PbTiO3 [Pm-3m]
functional: HSE
theoretical band gap E_g: 2.7 eV

AsNbS₄ [#187]
functional: GGA-PBEsol
density of states within about 0.2 eV of the Fermi energy: 0.664 states/eV per atom

ordered HfNCl₀.₅Br₀.₅, two-dimensional structure
functional: HSE
remark: doubtful
IP: 7.3 eV

PbSnCSe [#160]
functional: SevenNet-l3i5 (machine-learned potential)
remark: doubtful: it includes the strain energy of another functional's geometry
formation energy from the elements: 0.5 eV atom⁻¹

lanthanum yttrium oxide [#156], external pressure of 20 GPa
functional: GGA-PBEsol
unit-cell edge length a: 3.699 Å
cell parameter along the c axis: 5.464 Å
theoretical density: 7.075 g/cc
mean nearest-neighbour (NN) spacing: 2.238 Å
smallest first-neighbour distance of lanthanum: 2.259 Å
maximum distance from La to its first-shell neighbors: 2.489 Å

Ba2TiSnO6 [P4/mmm]
functional: HSEsol
remark: doubtful: the step to a band edge, which was taken from another method's bands, may not hold here
theoretical band gap E_g: 4.0 eV

TiSn₂S₄Se₂ [#164]
functional: PET-MAD-S 1.6+D3(BJ) (machine-learned potential)
remark: without LO-TO splitting
highest phonon wavenumber at q = 0 (without LO–TO splitting): 352 cm⁻¹

bct Sn [I4/mmm], started as I4/mmm
functional: GGA-PBEsol
density of states within about 0.2 eV of the Fermi energy: 0.540 states/eV per atom
⟨v_F⟩: 15.30 10⁵ m/s
Voigt–Reuss–Hill shear modulus: 12.46 GPa
E_VRH: 34.80 GPa
energy referenced to the white-tin (A5) structure: 19.79 meV/atom
Poisson's ratio (Hill): 0.396
observed: Sn (I41/amd): shear modulus = 18 GPa, Poisson's ratio = 0.36; Sn (β (tetragonal), I41/amd): Young's modulus = 44 GPa

ordered Sn₀.₂Ge₀.₈ [#160]
functional: GGA-PBE
remark: without LO-TO splitting
highest phonon wavenumber at q = 0 (without LO–TO splitting): 256 cm⁻¹

Nb5CN4 [P-6m2], at 6 GPa
functional: GGA-PBE
theoretical band gap E_g: 0.0 eV

VNbSe4 [P-6m2], +1.6% biaxial strain in the (0001) plane
functional: vdW-DF-cx
density of states within about 0.2 eV of the Fermi energy: 0.595 states/eV per atom
spin polarization ratio near the Fermi energy: -10.31 %
maximum atom-resolved spin moment: 0.915 μ_B

K₃TaNb₂O₉ [#65], [010] axis strained uniaxially by +1%
functional: GGA-PBEsol
maximum distance from Nb to its first-shell neighbors: 2.000 Å
⟨ε_⊥⟩: -0.258 %

rutile WO2 [P42/mnm], -3% biaxial strain in the (110) plane
functional: r²SCAN+SOC
density of states within about 0.2 eV of the Fermi energy: 0.197 states/eV per atom

BaAl₂HfO₆ [#155]
functional: GGA-PBEsol
theoretical density: 7.164 g/cc
mean nearest-neighbour (NN) spacing: 1.994 Å
unit-cell edge length a: 5.342 Å
cell parameter along the c axis: 13.11 Å
average distance from the Ba site to its 3 nearest neighbors: 2.491 Å

Co3Au [Pm-3m]
functional: r²SCAN
Debye characteristic temperature from elastic data: 379.7 K

Ti₃MoCo₂ [#42], [100] axis strained uniaxially by +1%
functional: GGA-PBE
density of states within about 0.2 eV of the Fermi energy: 1.290 states/eV per atom
strain-induced change in total energy: 0.736 meV/atom
uniaxial normal stress (compression negative): 1.981 GPa

ordered MoS₁.₅Te₀.₅ [#156], [0001] axis strained uniaxially by -1.5%
functional: GW (G₀W₀@PBE)
theoretical band gap E_g: 0.7 eV

rock-salt sodium bromide [#225], (111)-plane biaxial strain: +1.5%
functional: HSE
theoretical E_g^dir: 5.070 eV
observed: unstrained NaBr (NaCl structure, Fm-3m): band gap = 7.5 eV

ordered Sc₀.₅Al₀.₅BN₂ [#111]
functional: GGA-PBEsol
average electron effective mass: 0.55 m_e

AlB₅N₆ [#155], (0001)-plane biaxial strain: +1%
functional: PBE0@PBE
theoretical band gap E_g: 5.9 eV

rock-salt PbSe [Fm-3m]
functional: GGA-PBE
unit-cell edge length a: 6.218 Å
theoretical density: 7.906 g/cc
mean nearest-neighbour (NN) spacing: 3.109 Å
observed: a = 6.12 Å (cF8), density = 8.1 g/cm³ (clausthalite, 288 K)

SnTiS₂Te₂ [#6], same cell size and shape as SnGeS₂Te₂
functional: LDA
density of states within about 0.2 eV of the Fermi energy: 0.470 states/eV per atom

ordered Sn₀.₅Si₀.₅ [#24]
functional: SCAN
remark: doubtful: it includes the strain energy of another functional's geometry
formation energy from the elements: 0.2 eV atom⁻¹

A15 V₃Co
functional: GGA-PBEsol
average volume per atom: 12 Å³/atom

Co₆OF₁₁ [#38]
functional: r²SCAN
maximum atom-resolved spin moment: 2.960 μ_B

ordered Sn₀.₅Si₀.₅O₂ [#20], (001)-plane biaxial strain: +2%
functional: GGA-PBEsol
theoretical E_g^dir: 3.038 eV

GeSiCSn [#160], +1.5% shear deformation between [1-100] and [11-20]
functional: GGA-PBEsol
density of states within about 0.2 eV of the Fermi energy: 0.052 states/eV per atom
strain-induced change in total energy: 0.877 meV/atom
shear component of the stress tensor: 1.013 GPa

MgHfSi₂O₇ [#5], (010)-plane biaxial strain: -1.2%
functional: GGA-PBEsol
average electron effective mass: 0.70 m_e

Pb₂CeWS₆ [#123]
functional: GGA-PBEsol
remark: doubtful
density of states within about 0.2 eV of the Fermi energy: 0.730 states/eV per atom
maximum atom-resolved spin moment: 0.382 μ_B

vanadium(III) oxybromide, two-dimensional structure
functional: GGA-PBE
magnetization M: 0.7 μB/atom

wurtzite BP [P63mc]
functional: GGA-PBE
average volume per atom: 12 Å³/atom
observed: BP (F-43m): volume = 11.68 Å³/atom (diffraction)

PbSeO3, sheet, -1.5% biaxial strain in its plane
functional: GGA-PBE
theoretical E_g^dir: 3.933 eV